First-principles data

harmonic phonons (r2SCAN+U, with PBEsol+U's Born charges) predicts that orthorhombic perovskite CoF3Na has a lowest optical phonon frequency at Γ from r2SCAN+U (negative if imaginary) of 84 cm-1, a highest Γ-point phonon frequency without LO-TO splitting (r2SCAN+U) of 502 cm-1, a lowest phonon frequency at cell-doubling wave vectors (r2SCAN+U, negative if imaginary) of 54 cm-1, a largest imaginary phonon frequency (r2SCAN+U, reported as negative, 0 if none) of 0 cm-1, an upper limit of the r²SCAN+U phonon spectrum of 516 cm-1 and a centroid of the r2SCAN+U phonon DOS of 245 cm-1.
harmonic phonons (r2SCAN+U, with PBEsol+U's Born charges) gives F4FeH [Imma] a lowest optical phonon frequency at Γ from r2SCAN+U (negative if imaginary) of 112 cm-1, a highest Γ-point phonon frequency without LO-TO splitting (r2SCAN+U) of 3808 cm-1, a lowest phonon frequency at cell-doubling wave vectors (r2SCAN+U, negative if imaginary) of 67 cm-1, a largest imaginary phonon frequency (r2SCAN+U, reported as negative, 0 if none) of 0 cm-1, an upper limit of the r²SCAN+U phonon spectrum of 3843 cm-1 and a centroid of the r2SCAN+U phonon DOS of 487 cm-1.
r2SCAN+U, harmonic gives Li3O4W [P-1] a lowest optical phonon frequency at Γ from r2SCAN+U (negative if imaginary) of 123 cm-1, a highest Γ-point phonon frequency without LO-TO splitting (r2SCAN+U) of 813 cm-1, a lowest phonon frequency at cell-doubling wave vectors (r2SCAN+U, negative if imaginary) of 57 cm-1, a largest imaginary phonon frequency (r2SCAN+U, reported as negative, 0 if none) of 0 cm-1, an upper limit of the r²SCAN+U phonon spectrum of 847 cm-1 and a centroid of the r2SCAN+U phonon DOS of 387 cm-1.
harmonic phonons (r2SCAN+U, with PBEsol+U's Born charges) predicts that F5Li2Mn [C2/c] has a lowest optical phonon frequency at Γ from r2SCAN+U (negative if imaginary) of 100 cm-1, a highest Γ-point phonon frequency without LO-TO splitting (r2SCAN+U) of 604 cm-1, a lowest phonon frequency at cell-doubling wave vectors (r2SCAN+U, negative if imaginary) of 62 cm-1, a largest imaginary phonon frequency (r2SCAN+U, reported as negative, 0 if none) of 0 cm-1, an upper limit of the r²SCAN+U phonon spectrum of 686 cm-1 and a centroid of the r2SCAN+U phonon DOS of 306 cm-1.
harmonic phonons (r2SCAN+U, with PBE+U's Born charges) predicts that F6FeLiNa2 [Fm-3m] has a lowest optical phonon frequency at Γ from r2SCAN+U (negative if imaginary) of -129 cm-1, a highest Γ-point phonon frequency without LO-TO splitting (r2SCAN+U) of 587 cm-1, a lowest phonon frequency at cell-doubling wave vectors (r2SCAN+U, negative if imaginary) of -129 cm-1, a largest imaginary phonon frequency (r2SCAN+U, reported as negative, 0 if none) of -129 cm-1 and an upper limit of the r²SCAN+U phonon spectrum of 619 cm-1.
harmonic phonons (r2SCAN+U, with PBE+U's Born charges) gives Ni3MnO4 [Cmmm] a lowest optical phonon frequency at Γ from r2SCAN+U (negative if imaginary) of 168 cm-1, a highest Γ-point phonon frequency without LO-TO splitting (r2SCAN+U) of 546 cm-1, a lowest phonon frequency at cell-doubling wave vectors (r2SCAN+U, negative if imaginary) of 122 cm-1, a largest imaginary phonon frequency (r2SCAN+U, reported as negative, 0 if none) of 0 cm-1, an upper limit of the r²SCAN+U phonon spectrum of 572 cm-1 and a centroid of the r2SCAN+U phonon DOS of 310 cm-1.
harmonic phonons (r2SCAN+U, with PBEsol+U's Born charges) gives Li2NiO4Ti [P2/c] a lowest optical phonon frequency at Γ from r2SCAN+U (negative if imaginary) of 140 cm-1, a highest Γ-point phonon frequency without LO-TO splitting (r2SCAN+U) of 717 cm-1, a lowest phonon frequency at cell-doubling wave vectors (r2SCAN+U, negative if imaginary) of 92 cm-1, a largest imaginary phonon frequency (r2SCAN+U, reported as negative, 0 if none) of 0 cm-1, an upper limit of the r²SCAN+U phonon spectrum of 768 cm-1 and a centroid of the r2SCAN+U phonon DOS of 379 cm-1.
r2SCAN+U, harmonic gives Li2NiCoO4 [P2/m] a lowest optical phonon frequency at Γ from r2SCAN+U (negative if imaginary) of 210 cm-1, a highest Γ-point phonon frequency without LO-TO splitting (r2SCAN+U) of 607 cm-1, a lowest phonon frequency at cell-doubling wave vectors (r2SCAN+U, negative if imaginary) of -111 cm-1, a largest imaginary phonon frequency (r2SCAN+U, reported as negative, 0 if none) of -111 cm-1 and an upper limit of the r²SCAN+U phonon spectrum of 659 cm-1.
r2SCAN+U, harmonic gives FeLi4Ni4O9 [C2/m] a lowest optical phonon frequency at Γ from r2SCAN+U (negative if imaginary) of 129 cm-1, a highest Γ-point phonon frequency without LO-TO splitting (r2SCAN+U) of 560 cm-1, a lowest phonon frequency at cell-doubling wave vectors (r2SCAN+U, negative if imaginary) of 66 cm-1, a largest imaginary phonon frequency (r2SCAN+U, reported as negative, 0 if none) of 0 cm-1, an upper limit of the r²SCAN+U phonon spectrum of 602 cm-1 and a centroid of the r2SCAN+U phonon DOS of 358 cm-1.
Measurements on FeF2 (P42/mnm) find a highest zone-centre phonon of 494 cm⁻¹ (Raman). harmonic phonons (r2SCAN+U, with PBEsol+U's Born charges) predicts that rutile FeF2 [P42/mnm] has a lowest optical phonon frequency at Γ from r2SCAN+U (negative if imaginary) of 65 cm-1, a highest Γ-point phonon frequency without LO-TO splitting (r2SCAN+U) of 503 cm-1, a lowest phonon frequency at cell-doubling wave vectors (r2SCAN+U, negative if imaginary) of 70 cm-1, a largest imaginary phonon frequency (r2SCAN+U, reported as negative, 0 if none) of 0 cm-1, an upper limit of the r²SCAN+U phonon spectrum of 533 cm-1 and a centroid of the r2SCAN+U phonon DOS of 258 cm-1.
Experimentally, FeTiO3 (ilmenite, R-3) has a highest zone-centre phonon of 681.7 cm⁻¹ (300 K, Raman spectroscopy). harmonic phonons (r2SCAN+U, with PBEsol+U's Born charges) predicts that perovskite ferrous titanate [Pnma] has a lowest optical phonon frequency at Γ from r2SCAN+U (negative if imaginary) of -129 cm-1, a highest Γ-point phonon frequency without LO-TO splitting (r2SCAN+U) of 760 cm-1, a lowest phonon frequency at cell-doubling wave vectors (r2SCAN+U, negative if imaginary) of -76 cm-1, a largest imaginary phonon frequency (r2SCAN+U, reported as negative, 0 if none) of -129 cm-1 and an upper limit of the r²SCAN+U phonon spectrum of 760 cm-1.
harmonic phonons (r2SCAN+U, with PBEsol+U's Born charges) gives CoCuLi2O4 [Imma] a lowest optical phonon frequency at Γ from r2SCAN+U (negative if imaginary) of 206 cm-1, a highest Γ-point phonon frequency without LO-TO splitting (r2SCAN+U) of 591 cm-1, a lowest phonon frequency at cell-doubling wave vectors (r2SCAN+U, negative if imaginary) of 114 cm-1, a largest imaginary phonon frequency (r2SCAN+U, reported as negative, 0 if none) of 0 cm-1, an upper limit of the r²SCAN+U phonon spectrum of 633 cm-1 and a centroid of the r2SCAN+U phonon DOS of 396 cm-1.